Calculated properties

Within DFT-PBEsol, Ba2SiSeS4 in Cm is found to have a density of 3.950 g/cm³, a mean distance to the nearest neighbour of 2.404 Å, a lattice constant a of 8.305 Å, a lattice constant b of 10.03 Å, a lattice constant c of 6.493 Å and a β of the conventional cell of 127.5 °.
Pd2PtF9 in P321 was studied in DFT-PBEsol, where its density equals 4.923 g/cm³, its mean distance to the nearest neighbour equals 1.976 Å, its lattice constant a equals 5.655 Å, its lattice constant c equals 7.051 Å, its mean distance from Pd to its 6 nearest neighbours equals 2.041 Å and its mean distance from Pt to its 6 nearest neighbours equals 1.961 Å.
Within DFT-r2SCAN, PbScBa6O2 in Fm-3m is found to have a density of 5.454 g/cm³, a mean distance to the nearest neighbour of 2.992 Å, a lattice constant a of 11.05 Å, a mean distance from Sc to its 12 nearest neighbours of 3.907 Å and a mean distance from Pb to its 12 nearest neighbours of 3.907 Å.
Ta4VTiHf2Ge4 in Amm2 was studied in DFT-r2SCAN, where its density equals 11.65 g/cm³, its mean distance to the nearest neighbour equals 2.684 Å, its lattice constant a equals 5.398 Å, its lattice constant b equals 5.398 Å, its lattice constant c equals 14.39 Å and its mean distance from Ti to its 5 nearest neighbours equals 2.735 Å.
GaInCdGeN4 in I-4 was studied in DFT-r2SCAN, where its density equals 6.666 g/cm³, its mean distance to the nearest neighbour equals 1.966 Å, its lattice constant a equals 4.856 Å, its lattice constant c equals 8.994 Å, its mean distance from In to its 4 nearest neighbours equals 2.167 Å and its mean distance from Ga to its 4 nearest neighbours equals 1.960 Å.
Within DFT-HSE06, Al5LiS4Se4 in P-42m is found to have a density of 3.052 g/cm³, a mean distance to the nearest neighbour of 2.307 Å, a lattice constant a of 5.298 Å, a lattice constant c of 11.36 Å and a mean distance from Al to its 4 nearest neighbours of 2.348 Å.
Within DFT-r2SCAN, In3Ga2AlN3As3 in Cm is found to have a density of 5.751 g/cm³, a mean distance to the nearest neighbour of 2.139 Å, a lattice constant a of 6.452 Å, a lattice constant b of 11.20 Å, a lattice constant c of 6.215 Å and a β of the conventional cell of 90.21 °.
AgLi5I6 in P31m was studied in DFT-PBEsol, where its density equals 3.905 g/cm³, its mean distance to the nearest neighbour equals 2.744 Å, its lattice constant a equals 7.791 Å, its lattice constant c equals 7.313 Å, its mean distance from Ag to its 4 nearest neighbours equals 2.797 Å and its mean distance from Li to its 4 nearest neighbours equals 2.742 Å.
Sr3PbSb2O in I4mm was studied in DFT-r2SCAN, where its density equals 5.785 g/cm³, its mean distance to the nearest neighbour equals 2.755 Å, its lattice constant a equals 4.952 Å, its lattice constant c equals 17.08 Å, its mean distance from Sr to its nearest neighbour equals 2.499 Å and its mean distance from Pb to its nearest neighbour equals 3.011 Å.
spinel Sn3N4 in Fd-3m was studied in DFT-HSE06, where its density equals 7.511 g/cm³, its mean distance to the nearest neighbour equals 2.111 Å, its lattice constant a equals 9.000 Å and its mean distance from Sn to its 4 nearest neighbours equals 2.144 Å. In experiments on Sn3N4 (Fd-3m), the density is 7.42 g/cm³ (γ, spinel) and a = 9.037 Å (powder, neutron diffraction).
Within DFT-r2SCAN, ScY7O12 in Pm is found to have a density of 5.652 g/cm³, a mean distance to the nearest neighbour of 2.232 Å, a lattice constant a of 5.936 Å, a lattice constant b of 3.283 Å, a lattice constant c of 12.95 Å and a β of the conventional cell of 90.48 °.
ordered Cu2ZnSi0.5Ge0.5S4 in Amm2 was studied in DFT-r2SCAN, where its density equals 4.233 g/cm³, its mean distance to the nearest neighbour equals 2.235 Å, its lattice constant a equals 7.429 Å, its lattice constant b equals 7.426 Å, its lattice constant c equals 10.55 Å and its mean distance from Ge to its 4 nearest neighbours equals 2.246 Å.